DFT-PBEsol gives Hf2Ru2SiGe [P-6m2] (1 + 1 superlattice) a c$_{33}$ of 289.0 GPa, a c$_{44}$ of 55.18 GPa, a Hill-averaged Poisson ratio of 0.364, a longitudinal wave speed c$_{L}$ in a polycrystal of 4.882 km/s, an aggregate shear-wave velocity V$_{S}$ of 2.258 km/s and a θ$_{D}$ from the mean sound velocity of 300.8 K.

PET-OMat-S (machine-learned potential) gives TaCoMo [Imma] (1/1 superlattice) a bulk elastic modulus of 213 GPa.

DFT-r2SCAN predicts that Pd$_{4}$GeSi [P4/mmm] has a formation energy per atom of -0.5 eV/atom.

DFT-HSE06 gives ScAu [Pmma] a formation energy per atom of -0.9 eV/atom. In the lab, ScAu (Pm-3m) shows a formation enthalpy of -152 kJ/mol.

SevenNet-l3i5 (machine-learned potential) predicts that V$_{2}$RuPt [Pmmm] (2/2 superlattice) has an average volume per atom of 14 Å^3/atom.

TM gives YGaSiGe [P4/mmm] (2/2 superlattice) (remark: doubtful: it includes the strain energy of another functional's geometry) a formation energy per atom of -0.5 eV/atom.

DFT-PBEsol predicts that CrCu$_{2}$In [Fm-3m] has a DOS near E$_{F}$ (about ±0.4 eV) of 0.543 states/eV per atom, a DOS spin polarization near E$_{F}$ of 19.60 %, a largest local spin magnetic moment μ$_{spin}$ of 3.160 μ_B, a magnetocrystalline anisotropy energy E$_{MCA}$ (positive favors an easy axis) of 0.000 meV atom⁻¹, a uniaxial magnetocrystalline anisotropy constant K$_{u}$ (positive for easy axis) of 0.000 MJ/m³ and an orbital moment of the most magnetic element of -0.024 μ_B.

MS-B86bl gives Ta3Nb3Zn2 [R32] (1 + 1 superlattice) (remark: doubtful: it includes the strain energy of another functional's geometry) a formation energy per atom of 0.0 eV/atom.

MS-PBEl predicts that IrRuO$_{4}$ [P2$_{1}$/c] (1/1 superlattice) (remark: doubtful: it includes the strain energy of another functional's geometry) has a formation energy per atom of -0.7 eV/atom.

DFT-HSE06 predicts that MgZnS$_{2}$ [P3m1] (2/2 superlattice) has a harmonic mean of the directional hole effective masses of 0.589 mₑ, a Hill-averaged shear modulus G$_{H}$ of 25.77 GPa, a Hill Young's modulus E$_{H}$ of 68.42 GPa, a Hill-averaged Poisson ratio of 0.328, a longitudinal wave speed c$_{L}$ in a polycrystal of 5.794 km/s and an aggregate shear-wave velocity V$_{S}$ of 2.933 km/s.

PBEsol+DMFT predicts that SrFeCoP2 [I-4m2] has a maximum dynamically screened moment of a d shell in the paramagnetic state of 0.190 μ_B, a largest unscreened (instantaneous) d-shell local moment of 1.705 μ_B and an effective mass enhancement of 1.240.

DFT-PBEsol gives Ba2Ca4SeTe5 [C2/m] a formation energy per atom of -1.7 eV/atom.